First-principles data

rigid-ion Morse (force field) run on Sr2ZrTiO6 in I4/m finished: volume = 13.1 Å^3/atom
GFN1-xTB (tight binding) run on ordered Si0.5Ge0.5 in Pmm2 finished: volume = 23.2 Å^3/atom
PBEsol run on Mg2CdZnO4 (magnesium cadmium zinc oxide) in C2/m, (100)-plane biaxial strain: +1% finished: volume = 10.6 Å^3/atom
LDA run on LiBe2SiGe in P4/nmm, (001)-plane biaxial strain: -0.5% finished: volume = 13.4 Å^3/atom
SevenNet-0 (machine-learned potential) run on Ru6BSi2 in P-62m finished: volume = 12.5 Å^3/atom
revPBE run on GaAl2N3 (gallium aluminum nitride) in I-4m2 finished: volume = 11.3 Å^3/atom
r2SCAN run on Pd2AuBi intermetallic in Fm-3m finished: volume = 18.2 Å^3/atom
rigid-ion Morse (force field) run on SnSi2O6 in C222 finished: volume = 16.8 Å^3/atom
PBEsol run on CeZrNi4 intermetallic in F-43m, (001)-plane biaxial strain: -1% finished: volume = 14.0 Å^3/atom
AM05 run on KCdSb (potassium cadmium antimonide) in P4/nmm, under uniaxial strain of -0.75% in the [110] direction finished: volume = 31.7 Å^3/atom
PBE run on ordered K0.5Rb0.5H in P4/mmm finished: volume = 21.8 Å^3/atom
PBE run on anatase-type tin(IV) oxide in I41/amd, under uniaxial strain of -1% in the [110] direction finished: volume = 14.6 Å^3/atom [expt.: unstrained SnO2 (P42/mnm): volume 11.92 Å³/atom (diffraction)]
MACE-MPA-0 (machine-learned potential) run on ordered Sc0.25Al0.75N in P-43m finished: volume = 11.6 Å^3/atom
optB88-vdW run on Pb5S2SeTe2 in I4mm finished: volume = 32.5 Å^3/atom
SevenNet-l3i5 (machine-learned potential) run on hafnium germanate in P-4m2 finished: volume = 10.8 Å^3/atom [expt.: HfGeO4 (I41/a): volume 10.34 Å³/atom (diffraction)]
PET-OMat-S (machine-learned potential) run on Ga4Al4N7P in Cm finished: volume = 12.2 Å^3/atom
r2SCAN run on Ba2H3NSe6 in P-62m finished: volume = 24.7 Å^3/atom
PBEsol run on cadmium thiogallate (CdGa2S4), under uniaxial strain of +3% in the [100] direction finished: volume = 22.6 Å^3/atom [expt.: unstrained CdGa2S4 (I-4): volume 22.37 Å³/atom (diffraction)]
PET-OMat-S (machine-learned potential) run on TaCo2 in Fd-3m, -0.5% biaxial strain in the (111) plane finished: volume = 12.5 Å^3/atom [expt.: unstrained TaCo2 (Fd-3m): volume 12.59 Å³/atom (diffraction)]
PBEsol run on L12 NiAu3 in Pm-3m finished: volume = 15.6 Å^3/atom
revPBE run on LaCuAl3 intermetallic in I4mm finished: volume = 20.2 Å^3/atom
GFN1-xTB (tight binding) run on ordered Ga0.75Al0.25As in P3m1 finished: volume = 23.4 Å^3/atom
MACE-MPA-0 (machine-learned potential) run on Ca2Au2Pb in P4/mbm, +1% uniaxial strain along [110] finished: volume = 25.8 Å^3/atom [expt.: unstrained Ca2Au2Pb (P4/mbm): volume 24.72 Å³/atom (293 K, diffraction)]
r2SCAN+D3(BJ) run on ZnSn3O4 (zinc tin oxide) in I4mm, under uniaxial strain of -2% in the [001] direction finished: volume = 16.4 Å^3/atom
PET-MAD-S 1.6 (machine-learned potential) run on ordered PbS0.5Se0.5 in P4/mmm, (001)-plane biaxial strain: -2.4% finished: volume = 27.0 Å^3/atom
PBEsol run on WCo2Al in Fm-3m, spins alternating (110) planes finished: volume = 12.4 Å^3/atom
r2SCAN run on ZrSiS in P4/nmm finished: volume = 17.1 Å^3/atom [expt.: volume 16.86 Å³/atom (diffraction)]
GFN1-xTB (tight binding) run on ordered In0.375Ga0.625N in Pm, (001)-plane biaxial strain: +1.5% finished: volume = 14.6 Å^3/atom
PBE run on MgCdZn4O6 (magnesium cadmium zinc oxide) in Cm, under uniaxial strain of -1.6% in the [010] direction finished: volume = 13.0 Å^3/atom
EAM (force field) run on Fe3Co2Ni in Cmmm, -0.75% biaxial strain in the (010) plane (remark: doubtful: it relaxed to a cell whose proportions differ from the given one's by over 8%) finished: volume = 11.3 Å^3/atom
rVV10 run on tin(II) oxide in Pmn21, (010)-plane biaxial strain: +1.2% finished: volume = 20.1 Å^3/atom [expt.: unstrained SnO (P4/nmm): volume 17.46 Å³/atom (diffraction)]
PBE+D3 run on CuAlAsCl in R3m finished: volume = 17.6 Å^3/atom